Calculated properties

Cs2CuNbSe4 (space group Fddd)
functional: PBE
atomic volume: 35 Å³/atom
measured: volume = 33.39 Å³/atom (293 K, diffraction)

NaNpO4 (space group C2/m)
functional: r2SCAN
atomic volume: 14 Å³/atom

CrWO4 (space group Immm, no. 71)
functional: r2SCAN
atomic volume: 10 Å³/atom

BaMnPF (space group P4/nmm, no. 129)
functional: r2SCAN
atomic volume: 21 Å³/atom
measured: volume = 20.75 Å³/atom (293 K, diffraction)

RbScI3 (space group Pnma, no. 62)
functional: r2SCAN+rVV10
atomic volume: 38 Å³/atom

Rb2SF6 (space group P-3m1, no. 164)
functional: r2SCAN
atomic volume: 16 Å³/atom

zinc-blende ZnPo
functional: HSEsol
atomic volume: 31 Å³/atom
measured: volume = 31.39 Å³/atom (diffraction)

NiPtAs (space group P-62m, no. 189)
functional: r2SCAN
atomic volume: 14 Å³/atom

La2Os2Zn (space group Immm, no. 71)
functional: r2SCAN
atomic volume: 23 Å³/atom

chromium orthovanadate (space group Pnc2, no. 30)
functional: r2SCAN+U
atomic volume: 10 Å³/atom
measured: CrVO4 (Cmcm): volume = 11.38 Å³/atom (diffraction)

Tl2Ho4O9 (space group C2/m, no. 12)
functional: r2SCAN
atomic volume: 14 Å³/atom

CsGdZnTe3 (space group Cmcm)
functional: HSE06
atomic volume: 38 Å³/atom
measured: volume = 35.98 Å³/atom (153 K, diffraction)